Calculated properties

ScAgO2 in P6_3/mmc, hexagonal, -0.5% (0001) biaxial strain
functional: r2SCAN
theoretical VBM–CBM gap: 2.53 eV
measured: unstrained ScAgO2 (R-3m): optical gap = 3.8 eV (powder, diffuse reflectance)